DFT results

| Crystal | Symmetry | Case | Theory | Mean atomic volume [Å³ per atom] | observed |
|---|---|---|---|---|---|
| Co3Ni3Cu2 | Pmn21 | 2 + 2 superlattice | EAM (force field) | 11 | - |
| orthorhombic ordered Ba₀.₅Sr₀.₅FeCoP₂ | C222 | superlattice with 2/2 periodicity | MACE-MPA-0 (machine-learned potential) | 17 | - |
| NbRu2Al | P4/mmm | - | GGA-PBEsol | 14 | NbRu2Al (Fm-3m): volume = 14.43 Å³/atom (diffraction) |
| ZnSbP | R3m | - | GGA-PBEsol | 20 | - |